{"formula": "Pd5As", "sg": "C2/m", "xc": "MACE-MPA-0 (machine-learned potential)", "volume per atom [Å3/atom]": 15.5, "lab value": "Pd5As (C2): volume = 14.81 Å³/atom (diffraction)"}
{"formula": "ZrW2TaC4", "sg": "C2/m", "xc": "MACE-MPA-0 (machine-learned potential)", "B_0 [GPa]": 283}
{"formula": "TaAu8", "sg": "I4/mmm", "xc": "DFT-r2SCAN", "a [angstrom]": 10.58, "cell length c [angstrom]": 2.861, "mass density [g/cc]": 18.21, "average nearest-neighbor distance [angstrom]": 2.849}
{"formula": "ZrTiVSe6", "sg": "Cm", "xc": "DFT-r2SCAN", "DOS near E_F (about ±0.2 eV) [states/eV per atom]": 0.392, "spin polarization around the Fermi energy [%]": 65.61, "largest local magnetic moment (spin contribution) [μB]": 1.423}